a (11-20)-oriented CaGe2 surface (space group P-3m1) (slab thickness = 6.1 Å) was studied in rev-vdW-DF2, where its E_vac − E_F equals 4.22 eV. Within r2SCAN, a (110)-oriented TiZrCN surface (space group P4/mmm) (slab thickness = 6.7 Å) is found to have an E_vac − E_F of 2.94 eV. Within PBE, a (10-10) film of MnZnTe2 (about 11 Å thick, with Se for the outermost Te) is found to have an E_vac − E_F of 4.95 eV. Within r2SCAN, a (10-10)-oriented surface of niggliite (PtSn) (slab thickness = 14.3 Å) is found to have an E_vac − E_F of 4.44 eV. Within r2SCAN, a (110)-oriented slab of CaAu2Cd (thickness ≈ 7 Å, Mg substituted for the outermost Ca) (remark: doubtful) is found to have an E_vac − E_F of 4.26 eV. Within PBE, a (111)-oriented fcc Co surface (slab thickness = 22.0 Å) is found to have an E_vac − E_F of 5.09 eV. In experiments on Co (fcc, Fm-3m), the work function is 5 eV. Within optB86b-vdW, a freestanding sheet of HfSTe (space group P63mc) (number of layers: 4) is found to have an E_vac − E_F of 5.44 eV. a (100)-oriented IrO2 surface (space group P42/mnm) (slab thickness = 9.0 Å) was studied in PBEsol, where its E_vac − E_F equals 6.29 eV. Within PBE, a sheet of NbS2 is found to have an E_vac − E_F of 5.43 eV. A freestanding sheet of ScSbSe2Te (space group R3m) (number of layers: 3) was studied in HSE06 (remark: doubtful), where its E_vac − E_F equals 6.31 eV. Within LDA, a sheet of FeSe (space group P4/nmm) (1 layer) (remark: doubtful) is found to have an E_vac − E_F of 4.59 eV. Experimentally, FeSe (P4/nmm) has a work function of 5.05 eV (on the (001) face, by laser photoemission, on a cleaved crystal). A freestanding sheet of TiSn2Se6 (space group C2/m) (thickness 1 layer) was studied in r2SCAN+rVV10, where its E_vac − E_F equals 5.81 eV. Within LDA, a (110)-oriented LiRh2As surface (space group Fm-3m) (slab thickness = 4.1 Å) is found to have an E_vac − E_F of 4.45 eV. a (110)-oriented α-Al surface (slab thickness = 4.3 Å) was studied in rSCAN, where its E_vac − E_F equals 4.32 eV. Experimentally, the (110) surface of Al (Fm-3m) has a work function of 4.28 eV (fcc, (110) face). a (10-11)-oriented IrPd surface (space group R-3m) (slab thickness = 7.1 Å) was studied in PBE, where its E_vac − E_F equals 5.06 eV. a (110)-oriented rock-salt ZrC surface (slab thickness = 5.0 Å) was studied in optB86b-vdW, where its E_vac − E_F equals 3.72 eV. Experimentally, ZrC (Fm-3m) has a work function of 3.8 eV.